{"formula": "Ga3AlAsSb3", "sg": "P3m1, trigonal", "xc": "PET-OMAD-S (machine-learned potential)", "lowest optical-branch frequency at the BZ center (negative for an imaginary mode) [cm^-1]": 37.41}
{"formula": "wurtzite cadmium selenide", "case": "+1% biaxial strain parallel to (10-10)", "xc": "HSEsol", "cell volume per atom [Å³ per atom]": 28, "experiment": "unstrained CdSe (P63mc): volume = 28.05 Å³/atom (diffraction)"}